LaYAu2 (P4/mmm, #123) by r2SCAN → heat of formation -0.85 eV atom⁻¹
C20H28N6O6 (P-1, #2) by r2SCAN+rVV10 → ratio of bulk to shear moduli (K/G) 2.03, v_l 4.03 km s⁻¹, shear wave velocity 2.20 km s⁻¹, mean sound velocity v_m 2.45 km s⁻¹, Debye temperature θ_D 359 K, minimum lattice thermal conductivity 1.1 W m⁻¹ K⁻¹
strontium orthotellurate (P-1, #2) by r2SCAN → m* of holes at 20° from the a-axis 16 mₑ, effective mass of holes at 21° to the b-axis 24 mₑ, hole effective mass m_h* at 7° from the (001) normal 29 mₑ
Hf4MnBi2 (I4/mcm, #140) by r2SCAN → Fermi-level DOS including spin-orbit effects 0.49 per eV per atom
La4CoAu2 (C2/m) by r2SCAN → elastic shear modulus 11.9 GPa, E-modulus 32.9 GPa, Poisson's ratio 0.38, volumetric mass density 8.28 g/cm3, K 44.6 GPa, universal anisotropy factor A_U 1.5
CsK3Ag2P2 (Pm, #6) by r2SCAN+rVV10 shifted to the HSE06 gap → principal index of refraction at λ = 589 nm with vibration direction 35° from c 2.62, n(589 nm) at 50° from the a axis 3.16, refractive index along the b axis at 589 nm 3.68
Tl2In2Se3 (C2/m) by r2SCAN+rVV10 → Se 4p PDOS per atom integrated over occupied states 4.5, E_F-referenced center of mass of the occupied Se 4p partial DOS -3.30 eV
Sc2Pd5Ge (Pbam) by r2SCAN → heat of formation -0.81 eV atom⁻¹
SrPa2Se6 (P-31m, #162) by r2SCAN+rVV10 → ΔE(VB1–VB2) 0.00 eV
Hf6PtZn5 (Immm) by r2SCAN → Hf 5d PDOS per atom integrated over occupied states 3.5, E_F-referenced center of mass of the occupied Hf 5d partial DOS -2.37 eV, Pt 5d PDOS per atom integrated over occupied states 8.8, E_F-referenced center of mass of the occupied Pt 5d partial DOS -4.35 eV, Zn 3d PDOS per atom integrated over occupied states 9.9, E_F-referenced center of mass of the occupied Zn 3d partial DOS -7.69 eV
BaAuScTe3 (C2/m, #12) by r2SCAN+rVV10 → d_NN(Au–Te) 2.71 Å, d_NN(Sc–Te) 2.92 Å, d_NN(Ba–Te) 3.32 Å
NaAgGeF6 (P-31c, #163) by r2SCAN → heat of formation -2.48 eV atom⁻¹
BaCo2B2 (I4/mmm, #139) by r2SCAN → d_NN(Co–B) 1.95 Å, d_NN(Ba–B) 3.32 Å
Hg2TlF (Pmmn, #59) by r2SCAN+rVV10 → electron effective mass for density of states calculations 0.93 mₑ, effective density of states at the conduction band edge at room temperature 2.3e+19 cm⁻³, gap to the next-higher conduction band 0.00 eV, hole effective mass 0.60 mₑ, m_dh* 2.1 mₑ, effective density of states in the valence band at room temperature 7.6e+19 cm⁻³
YbRe3O12 (P63/m) by r2SCAN → volume per atom 16.3 A^3/atom [experiment: volume = 16.42 Å³/atom (diffraction)]
LaPd3Au2 (P6/mmm) by r2SCAN → imaginary part of the interband dielectric function at 0.5 eV 29, imaginary part of the interband dielectric function at 0.75 eV 27, imaginary part of the interband dielectric function at 1 eV 28, imaginary part of the interband dielectric function at 1.25 eV 32, imaginary part of the interband dielectric function at 1.5 eV 31, imaginary part of the interband dielectric function at 2 eV 20